Measurements on Sr2ZnSn2OS6 (P-421m) find a band gap of 3.52 eV (tetragonal). Calculations on Sr$_2$ZnSn$_2$OS$_6$ (space group P$\bar{4}$2$_1$m) (r2SCAN-optimized structure) with G₀W₀@r2SCAN, plus r2SCAN's shift by spin-orbit coupling yield a calculated least direct gap of 3.77 eV.
With PBE+D3, we obtain for Ba3Sr2Ti5O15 (space group C2/m) a volume of 12.4 Å³/atom.
With SCAN, we obtain for α-MnMoO4 (space group C2/m) (remark: in its own antiferromagnetic order) a magnetic moment of 0.00 μB/atom.
Measurements on CeB6 (Pm-3m) find a = 4.138 Å (cubic). Calculations on CeB$_6$ (space group Pm$\bar{3}$m) with BLYP yield a lattice constant a of 4.155 Å.
Experiment gives C (Fd-3m) a = 3.56 Å (diamond, 298 K). With vdW-DF-cx, we obtain for cubic diamond (C) a lattice constant a of 3.565 Å.
Experimentally, YB4 (P4/mbm) has a = 7.12, c = 4.04 Å (UB4 type). With HSE06, we obtain for YB4 (space group P4/mbm) a lattice constant a of 7.080 Å and a lattice constant c of 4.008 Å.
Measurements on AuSn (P63/mmc) find a volume of 22.35 Å³/atom (diffraction). Calculations on δ-AuSn with rev-vdW-DF2 yield a volume of 23.4 Å³/atom.
Calculations on Hf$_3$Ge$_2$ (space group P4/mbm) with r2SCAN+rVV10 yield a cohesive energy of 6.43 eV per atom.
Experimentally, ZnSb2O6 (P42/mnm) has a volume of 11.19 Å³/atom (diffraction). Calculations on trirutile ZnSb$_2$O$_6$ with PBEsol yield a volume of 11.4 Å³/atom.
In experiments on SiSe2 (Ibam), the formation enthalpy is -180 kJ/mol (298 K, thermochemical tables). With PBE, we obtain for orthorhombic SiSe2 (space group Ibam) a formation energy of -0.46 eV/atom.
When Re2P (Pnma) is measured, the volume is 13.62 Å³/atom (diffraction). With r2SCAN, we obtain for Re2P (space group Pnma) a volume of 13.6 Å³/atom.
In experiments on CoPt3 (Pm-3m), the volume is 14.06 Å³/atom (diffraction). With r2SCAN0, we obtain for CoPt$_3$ (space group Pm$\bar{3}$m) a volume of 14.6 Å³/atom.
With G₀W₀@r2SCAN, plus r2SCAN's shift by spin-orbit coupling, we obtain for cubic perovskite CsCaCl$_3$ (cell and ions relaxed in r2SCAN+rVV10) a calculated least direct gap of 8.70 eV.
Experiment gives Na2ZnGe2Se6 (tetragonal) a band gap of 2.36 eV. With DD-RSH-CAM with spin-orbit coupling, we obtain for Na$_2$ZnGe$_2$Se$_6$ (space group I4/mcm) (cell and ions relaxed in r2SCAN+rVV10) a calculated band gap of 2.81 eV.
When Cd3P2 (P42/nmc) is measured, the formation enthalpy is -113 kJ/mol (298 K). With HSEsol, we obtain for tetragonal Cd$_3$P$_2$ a formation energy of -0.10 eV/atom.
With revPBE, we obtain for sigma-Ta2Al (space group P42/mnm) a volume of 17.4 Å³/atom.
In the lab, RhGe (Pnma) shows a formation enthalpy of -110 kJ/mol (by direct synthesis calorimetry). With r2SCAN+rVV10, we obtain for MnP-type RhGe a formation energy of -0.57 eV/atom.
As measured, GaAs (F-43m) has a = 5.65 Å (unstrained). Calculations on GaAs with SCAN yield a lattice constant a of 5.661 Å.
Experiment gives Ba2SmInTe5 (Cmc21) a volume of 35.76 Å³/atom (153 K, diffraction). With vdW-DF2, we obtain for Ba$_2$SmInTe$_5$ (space group Cmc2$_1$) a volume of 40.9 Å³/atom.
Calculations on cattierite (CoS$_2$) with rVV10 yield an isotropic shear modulus of 63.4 GPa, an isotropic Young's modulus of 161 GPa, an isotropic Poisson's ratio of 0.268, an elastic constant C11 of 193 GPa, an elastic constant C12 of 76.4 GPa and an elastic constant C13 of 76.4 GPa.
Calculations on ilmenite NiTiO$_3$ (space group R$\bar{3}$) with PBE+U yield an electronic permittivity of 5.74.
As measured, AlN (P63mc) has a zone-centre TO phonon of 670.8 cm⁻¹ (wurtzite, E1, Raman spectroscopy). Calculations on AlN with r2SCAN0 (remark: the highest polar mode's) yield a TO phonon at Γ of 694 cm⁻¹.
With r2SCANh, we obtain for orthorhombic LaInO$_3$ a calculated least direct gap of 4.33 eV.
In experiments on BaZnOS (Cmcm), a = 3.962, b = 12.854, c = 6.117 Å (240 K, diffraction, on the paper's own axes). With PBEsol, we obtain for BaZnOS (space group Cmcm) a lattice constant a of 3.908 Å, a lattice constant b of 12.770 Å and a lattice constant c of 6.049 Å.
With vdW-DF3-opt2, we obtain for scacchite (MnCl2) (space group R-3m) a spin moment of Mn of 4.31 μB.
As measured, BaClF (P4/nmm) has a bulk modulus of 45 GPa (powder, high-pressure X-ray diffraction). Calculations on matlockite-type BaClF (space group P4/nmm) with r2SCAN+D4 yield a bulk modulus of 48 GPa.
In the lab, HfB2 (P6/mmm) shows a = 3.142, c = 3.477 Å (powder, 300 K, X-ray diffraction). Calculations on hexagonal HfB$_2$ with RPBE yield a lattice constant a of 3.163 Å and a lattice constant c of 3.508 Å.
Calculations on alpha-ThSi2-type LaSi$_2$ (space group I4$_1$/amd) with MS2 yield a volume of 21.3 Å³/atom.
In experiments on GaV4Se8 (F-43m), a = 10.135 Å (diffraction). Calculations on lacunar spinel GaV$_4$Se$_8$ (space group F$\bar{4}$3m) with MS2 yield a lattice constant a of 10.155 Å.
With vdW-DF2, we obtain for tetragonal CsPb$_2$Br$_5$ (space group I4/mcm) a volume of 37.6 Å³/atom.
In the lab, K2Mo2O7 (P-1) shows a static permittivity of 9.8 (ceramic, microwave, cold sintered, 94.1% dense). With HSE06+D3, we obtain for K$_2$Mo$_2$O$_7$ (space group P$\bar{1}$) a static dielectric constant of 10.0.
Measurements on Sc2Co (I4/mcm) find a volume of 19.04 Å³/atom (diffraction). Calculations on Sc$_2$Co (space group I4/mcm) with r2SCAN yield a volume of 18.8 Å³/atom.